Sr2HfTiO6 (I4/m) by WC -> volume 12.6 Å³/atom
cubic rhenium trioxide (Pm-3m), pressurized to 10 GPa by SCAN -> volume 12.6 Å³/atom [observed: ReO3 (Pm-3m) at ambient pressure: volume = 13.02 Å³/atom (diffraction)]
Ba3ZrTi2O9 (Cmm2) by PBE0 -> calculated smallest valence-to-conduction band gap at the same k-point 4.708 eV
CuInC2O6 (R-3), biaxially strained by +2.25% in the (0001) plane by PBE -> lattice strain perpendicular to the (0001) planes -2.485 %
Hf3Co3GeSi2 (P-6), lattice fixed to that of Ti3Co3GeSi2 by PBEsol -> density of electronic states g(E) within roughly 0.2 eV on either side of the Fermi level 0.599 states/eV per atom
Li2TaNbO6 (R3), -2.4% uniaxial strain along [11-20] by PBEsol -> calculated electronic band gap 3.43 eV
InAlN2 (P3m1), at 15 GPa by HSE06@PBE -> calculated smallest valence-to-conduction band gap at the same k-point 2.318 eV [observed: Al0.5In0.5N (alloy, wurtzite, P63mc): optical gap = 2.56 eV (film, sputtered on sapphire, degenerate n-type 10^20-10^21 cm-3, Burstein-Moss shifted)]
In2GaAlP4 (I-4), biaxially strained by -1% in the (100) plane by PBEsol -> volume 22.4 Å³/atom
Hf2SnSiO8 (P-1), biaxially strained by -1% in the (010) plane by PBEsol -> a-axis lattice constant 4.644 angstrom, unit cell dimension b 5.538 angstrom, unit cell dimension c 5.486 angstrom, mass density 7.986 g/cm^3, mean nearest-neighbor separation 1.899 angstrom, minimum first-shell coordination distance d_min of O 1.796 angstrom
TaMo3S8 (Imm2) by PBE+D3(BJ) -> a-axis lattice constant 3.191 angstrom, unit cell dimension b 23.89 angstrom, unit cell dimension c 5.530 angstrom, mass density 5.713 g/cm^3, mean nearest-neighbor separation 2.410 angstrom, minimum first-shell coordination distance d_min of S 2.407 angstrom
t-zirconia, -2.25% uniaxial deformation along [110] by PET-MAD-S 1.6 (machine-learned potential) -> volume 11.2 Å³/atom [observed: unstrained ZrO2 (P42/nmc): volume = 11.13 Å³/atom (diffraction)]
Zn3CdS3Se (Amm2) by PBE -> calculated electronic band gap 1.01 eV
Ag3Cu2NiAl2 (Amm2) by PBEsol -> mass density 8.363 g/cm^3, mean nearest-neighbor separation 2.600 angstrom, a-axis lattice constant 4.363 angstrom, unit cell dimension b 5.400 angstrom, unit cell dimension c 9.495 angstrom, average of the 12 shortest interatomic distances from the Al site 2.706 angstrom
In2Ga2AlAs5 (Cm) by r2SCAN -> a-axis lattice constant 21.52 angstrom, unit cell dimension b 4.126 angstrom, unit cell dimension c 5.832 angstrom, mass density 5.133 g/cm^3, mean nearest-neighbor separation 2.486 angstrom, conventional-cell β 105.7 degrees
ZrTi2Hf2N5 (R3m) by PET-MAD-S 1.6 (machine-learned potential) -> C44 180.1 GPa, Poisson's ratio (Voigt–Reuss–Hill average) 0.250, longitudinal wave speed c_L in a polycrystal 6.694 km s⁻¹, polycrystalline shear wave velocity 3.863 km s⁻¹, θ_D from elastic constants 575.7 K
SrBaDySbO6 (F-43m) by PBE -> total magnetic moment per atom 0.50 μB per atom
CoPd (P-6m2), -1.5% uniaxial strain along [0001] by EAM (force field) -> volume 13.1 Å³/atom
PdNi9Al2 (P4/mmm), biaxially strained by -3% in the (001) plane by PBE -> density of electronic states g(E) within roughly 0.4 eV on either side of the Fermi level 1.120 states/eV per atom, electron spin polarization in an energy window around E_F -30.62 %, maximum spin magnetic moment on a single atom 0.396 μB, E_strain 15.62 meV atom⁻¹, mean in-plane stress (negative in compression) -7.642 GPa
Hf6V3W4P (P6_3/mmc) by PBE -> total magnetic moment per atom 0.25 μB per atom
MgTa11Si8 (P4/m) by PET-OMat-S (machine-learned potential) -> lowest optical phonon frequency at Γ (imaginary shown as negative) 91.37 cm⁻¹
InGaAlP3 (P3m1) by GFN1-xTB (tight binding) -> C44 28.94 GPa, Poisson's ratio (Voigt–Reuss–Hill average) 0.300, H_V (empirical estimate) 4.918 GPa, longitudinal wave speed c_L in a polycrystal 5.608 km s⁻¹, polycrystalline shear wave velocity 2.995 km s⁻¹, θ_D from elastic constants 349.2 K
rock-salt LaS (Fm-3m), at 3 GPa by PBE -> density of electronic states g(E) within roughly 0.2 eV on either side of the Fermi level 0.456 states/eV per atom, average band velocity magnitude at E_F 8.698 10⁵ m/s
Ga2SeS (P3m1), -1% uniaxial deformation along [1-100] by PBE+D3(BJ) -> a-axis lattice constant 3.669 angstrom, unit cell dimension c 15.66 angstrom, mass density 4.528 g/cm^3, mean nearest-neighbor separation 2.412 angstrom, minimum first-shell coordination distance d_min of S 2.373 angstrom, distance from S to its farthest first-shell neighbor 2.381 angstrom
Sr2OsGeO6 (Fm-3m) by LDA (remark: doubtful: it includes the strain energy of another functional's geometry) -> formation energy from the elements -2.35 eV per atom
Li2Mn3GaO8 (R-3m), +0.75% shear strain between [11-20] and [0001] by PBEsol -> total magnetic moment per atom 0.57 μB per atom
La2ScTl9 (P-3m1) by LDA (remark: doubtful: it includes the strain energy of another functional's geometry) -> formation energy from the elements -0.36 eV per atom
Zr2CuAuIn (Cmmm) by PBEsol -> mass density 9.860 g/cm^3, mean nearest-neighbor separation 2.690 angstrom, a-axis lattice constant 10.30 angstrom, unit cell dimension b 10.52 angstrom, unit cell dimension c 3.469 angstrom, average of the 9 shortest interatomic distances from the Cu site 2.732 angstrom
B2 WMo (Pm-3m) by LDA -> density of electronic states g(E) within roughly 0.2 eV on either side of the Fermi level 0.535 states/eV per atom, average band velocity magnitude at E_F 6.288 10⁵ m/s
Fe2Co3Ni3 (Pmmm) by MEAM (force field) -> bulk elastic modulus 206 GPa
wurtzite mercury telluride (P6_3mc) by SevenNet-l3i5 (machine-learned potential) (remark: without LO-TO splitting) -> ω_max(Γ) 126 cm⁻¹ [observed: HgTe (zinc blende, F-43m): highest zone-centre phonon = 116 cm⁻¹ (film, 1.5 K, resonant Raman scattering)]
CuPbH3 (Pm-3m) by PBEsol -> formation energy from the elements 0.32 eV per atom
VPtTe4 (P2/m), pressurized to 8 GPa by LDA -> density of electronic states g(E) within roughly 0.2 eV on either side of the Fermi level 0.664 states/eV per atom, electron spin polarization in an energy window around E_F 15.77 %, maximum spin magnetic moment on a single atom 1.050 μB